Simulation summary

With HSE, we obtain for FeO2 [P4_2/mnm] a theoretical band gap of 2.12 eV.
Calculations on AA-stacked graphite (C) with HSE yield a theoretical band gap of 0.00 eV. When C (diamond, Fd-3m) is measured, the band gap is 5.47 eV.
With GGA-PBE, we obtain for Cs3CdBr5 [I4/mcm] a theoretical band gap of 3.06 eV.
Calculations on tetragonal CsN3 [I4/mcm] with r²SCAN yield a theoretical band gap of 4.65 eV.
With HSE, we obtain for calcite CaCO3 [R-3c] a theoretical band gap of 7.10 eV.
With r2SCAN+rVV10, we obtain for Rb2ScInCl6 [Fm-3m] a theoretical band gap of 2.44 eV.
With HSE, we obtain for CaCrSiO5 [C2/c] a theoretical band gap of 1.58 eV.
Calculations on Zr2Tc3Si [P63/mmc] with r²SCAN yield a theoretical band gap of 0.00 eV.
Calculations on Rb2BaAs2 [P6_3/mmc] with HSE yield a theoretical band gap of 0.27 eV.
With GW (G0W0@r2SCAN), we obtain for K3SbS4 [I-43m] (start: r²SCAN) a theoretical band gap of 4.28 eV.
With HSE, we obtain for Rb2CaO2 [Ibam] a theoretical band gap of 3.58 eV.
With an optimally tuned hybrid with spin-orbit coupling, we obtain for SrCa2MoO6 [R3] a theoretical band gap of 4.65 eV.